Q: What does GGA-PBEsol give for AgF2 (space group P21/c)?
A: The lowest ω_opt(Γ) (< 0 if imaginary) is 54.80 cm^-1.

Q: What does r²SCAN give for Pt (space group P63/mmc)?
A: The DOS near E_F (about ±0.2 eV) is 1.646 states/eV per atom and the average Fermi velocity is 3.592 10⁵ m/s.

Q: What does r2SCAN+D4 give for Cs2LiAgThO4 (space group Cm, #8)?
A: The volume per atom is 18.9 Å3/atom.

Task: estimate the r2SCAN+rVV10 result for LaFe2Si (space group C2/m).
Answer: DOS near E_F (about ±0.4 eV) 0.741 states/eV per atom, near-E_F spin polarization -18.29 % and maximum atom-resolved spin moment 2.139 μ_B

Task: estimate the GGA-PBEsol result for Mg2OS (space group Pmmn) (at 6 GPa) (remark: without LO-TO splitting).
Answer: ω_max(Γ) 649 cm^-1

Task: estimate the HSE03 result for ordered GaTe0.5Se0.5 (space group R3m, #160) (biaxial ε_∥ = -1.5%, (0001) plane).
Answer: calculated electronic band gap 1.53 eV
Measurements on GaTe0.5Se0.5 (alloy, monoclinic, C2/m) find a band gap of 1.8 eV (nanostructure, photoluminescence).

Task: estimate the r²SCAN result for Sr3As2P (space group P-62m, #189).
Answer: direction-averaged hole mass m_h (harmonic mean) 0.595 m_0 and highest Γ-point phonon frequency of the simulation cell 400.4 cm^-1

Task: estimate the PET-MAD-S 1.6 (machine-learned potential) result for Sc6PdAuIn4 (space group I4/mmm, #139).
Answer: volume per atom 21.2 Å3/atom

Q: What does HSE give for YAg2GaS4 (space group I-4, #82)?
A: The E_form is -1.00 eV atom⁻¹.

Task: estimate the rVV10 result for HfSeTe (space group P3m1) (remark: without LO-TO splitting).
Answer: ω_max(Γ) 201 cm^-1

Q: What does r²SCAN give for ScTi2B6 (space group P6/mmm, #191) (at the lattice parameters of ScV2B6)?
A: The ⟨d_NN⟩ is 1.928 Å and the mean Ti-site bond distance (CN = 12) is 2.356 Å.

Task: estimate the HISS result for MnGe (space group P6/mmm, #191).
Answer: calculated electronic band gap 0.00 eV
When MnGe (P213) is measured, the band gap is 0 eV (a metal, no gap).

Task: estimate the evGW0@r2SCAN result for ordered CdSe0.5S0.5 (space group P-4m2, #115).
Answer: calculated electronic band gap 1.69 eV

Q: What does GGA-PBEsol give for BaSrTe2 (space group P4/mmm)?
A: The calculated direct band gap is 1.460 eV.

Task: estimate the GGA-PBEsol result for La4O2Te3S (space group Cm).
Answer: direction-averaged hole mass m_h (harmonic mean) 0.443 m_0, G_Hill 21.81 GPa, polycrystalline Young's modulus (Hill) 58.96 GPa, highest Γ-point phonon frequency of the simulation cell 417.8 cm^-1, formation energy referenced to the Ibam phases of La2OS2 and La2OTe2 39.18 meV/atom and Hill-averaged Poisson ratio 0.351

Q: What does r²SCAN give for Na2HgBr3Cl (space group Cm, #8)?
A: The electron effective mass is 0.38 m_0.